Calculated properties

r²SCAN gives FeGa7N8 (P3m1, #156) a volume of 11.5 Å³/atom.

r²SCAN predicts that V2W10N13 (I4/mmm, #139) has a volume of 11.0 Å³/atom.

r²SCAN predicts that Sc6Ta3C6S2Br (P-3m1, #164) has a volume of 13.8 Å³/atom.

r²SCAN gives CsSrRu4As4 (P4/mmm, #123) a volume of 22.2 Å³/atom.

r²SCAN predicts that PbMg8Si7F48 (P1, #1) has a volume of 11.1 Å³/atom.

r2SCAN+rVV10 gives Ni26Bi15S16 (P1) a volume of 17.6 Å³/atom.

r²SCAN predicts that CsZr28Se30 (P-6) has a volume of 21.2 Å³/atom.

r²SCAN predicts that LiTb6Mg22 (Fm-3m, #225) has a volume of 24.6 Å³/atom.

r²SCAN predicts that Ba5LaZn2Ta4O18 (P3, #143) has a volume of 13.6 Å³/atom.

r²SCAN predicts that Y2BiInO7 (C2221) has a volume of 13.8 Å³/atom.

HSE gives PbGe7O16 (C2, #5) (no spin) a volume of 16.4 Å³/atom.

r²SCAN gives Co3Pt (Pm-3m, #221) a volume of 12.2 Å³/atom.

r²SCAN gives Ag3In4O8 (R-3m, #166) a volume of 13.6 Å³/atom.

r²SCAN predicts that BaAl2 (Imma, #74) has a volume of 27.2 Å³/atom.

vdW-DF3-opt2 gives PdW18S35 (P3m1, #156) a volume of 17.7 Å³/atom.

r²SCAN gives Lu3Ni7B2 (P63/mmc, #194) a volume of 12.6 Å³/atom.

In experiments on BaMg2Si2 (I4/mmm), the volume is 23.98 Å³/atom (diffraction). r²SCAN predicts that BaMg2Si2 (I4/mmm, #139) has a volume of 23.9 Å³/atom.

As measured, V2O5 (Pmmn) has a volume of 12.91 Å³/atom (diffraction). r2SCAN+D4 predicts that V2O5 (P321) has a volume of 17.9 Å³/atom.

r²SCAN gives SrMgB2O5 (C2/c) a volume of 10.8 Å³/atom.

vdW-DF3-opt2 gives RbPb2IBr4 (I4/mcm, #140) a volume of 33.5 Å³/atom.

r²SCAN predicts that ZnSF2 (R3, #146) has a volume of 21.0 Å³/atom.

r2SCAN+rVV10 predicts that Ca2MgTe3 (P63/mcm, #193) has a volume of 30.1 Å³/atom.

r²SCAN predicts that Ta6Au7C4 (R3m, #160) has a volume of 14.8 Å³/atom.

r²SCAN predicts that Li2Ni2Ga2Al (R-3m) has a volume of 12.5 Å³/atom.

r²SCAN gives ThRu2P2 (Pnma, #62) a volume of 16.4 Å³/atom.

GGA-PBEsol predicts that Cr2TiN2H (P-3m1) has a volume of 7.9 Å³/atom.

r²SCAN gives Li4WO5 (P-1, #2) a volume of 8.8 Å³/atom.

When CsAg2I3 (Pnma) is measured, the volume is 39.52 Å³/atom (diffraction). r2SCAN+rVV10 predicts that CsAg2I3 (P-4m2) has a volume of 38.4 Å³/atom.

HSE gives BeGa2SiAs4 (I-4, #82) a volume of 20.8 Å³/atom.

r2SCAN+rVV10 gives In6AsP5 (P3m1, #156) a volume of 25.9 Å³/atom.

r2SCAN+U gives CsCuMo3O10 (Pna21, #33) a volume of 19.2 Å³/atom.

When AlWO4 (C2/m) is measured, the volume is 9.78 Å³/atom (diffraction). r²SCAN gives AlWO4 (C2/m) a volume of 9.9 Å³/atom.